First-principles data

KAg2SbSe4 [I222, no. 23] by DFT (PBE) → computed electronic band gap 0.24 eV
RbFe4Ni3As2 [R-3m] by DFT (r2SCAN) → modulus of rigidity 38 GPa, E 99 GPa
Ca2Er6P7 [Fm-3m, no. 225] by DFT (r2SCAN) → mass density 6.03 g/cm^3, E_hull (compound itself excluded from the hull) 196 meV/atom, density of states at the Fermi energy 0.14 per eV per atom
Li2CuCo2O6 [C2/m, no. 12] by a Pourbaix diagram (r2SCAN+U, with tabulated energies of ions and oxides) → maximum fraction of atoms other than O and H dissolved or released as gas at pH 0 between 1.23 and 1.8 V 100 %, V(O-containing solid products)/V(parent) at maximum ΔG_pbx over 1.23 to 1.8 V, pH 0 0.0, worst-case Pourbaix instability (pH = 0, E = 1.23 to 1.8 V) 0.45 eV per atom
TiBAsO6 [P2, no. 3] by the Bethe-Salpeter equation (on r2SCAN's bands) → BSE binding energy of the lowest singlet exciton 2.007 eV, energy of the first bright exciton relative to the lowest singlet exciton 685 meV, energy of the first non-dark singlet exciton relative to the lowest singlet 0.000 meV, total oscillator strength of the lowest bright exciton 0.27 per nm³, f_osc (first bright exciton, optimal polarization) 0.8 per nm³, E(S1) − E(T1) 437.4 meV
half-Heusler titanium cobalt antimonide by DFT (r2SCAN) → modulus of rigidity 85 GPa, E 215 GPa [expt.: Young's modulus = 196 GPa (half-Heusler, polycrystal, spark plasma sintered, PEM)]
YAsOSe2 [P2/c, no. 13] by DD-r2SCANH with spin-orbit coupling → computed electronic band gap 1.10 eV
Sc4Fe5Co3 [P2, no. 3] by DFT (PBE) → atomic volume 14.1 A^3/atom
Y2Pd3Si2 [Pbam] by DFT (r2SCAN) → mass density 7.32 g/cm^3, E_hull (compound itself excluded from the hull) 16 meV/atom, E_coh 5.28 eV per atom, density of states at the Fermi energy 0.29 per eV per atom
Cs2CuBi [Cmcm, no. 63] by r2SCAN+rVV10 → atomic volume 40.9 A^3/atom
ScCo3B [Pm-3m] by DFT (PBE) → mass density 6.73 g/cm^3, E_hull (compound itself excluded from the hull) 43 meV/atom, E_coh 5.48 eV per atom, density of states at the Fermi energy 0.38 per eV per atom
Ca3BeTiN4 [C2, no. 5] by DFT (r2SCAN) → atomic volume 13.0 A^3/atom
indium monoarsenide [P63/mmc, no. 194] by DFT (PBE) → ΔEf 0.00 eV per atom [expt.: InAs (F-43m): formation enthalpy = -58.6 kJ/mol (298 K)]
Rb2ThCl6 [Fm-3m] by r2SCAN+rVV10 → modulus of rigidity 7 GPa, E 18 GPa
RuTcI6 [P-31m, no. 162] by r2SCAN+rVV10 → maximum atomic magnetic moment μ_max 2.05 μ_B, μ_0M_s 0.00 T, energy gain of the FM state over the most stable alternative spin configuration -10 meV per magnetic atom
WOsPt [Pnma] by DFT (r2SCAN) → ΔEf -0.06 eV per atom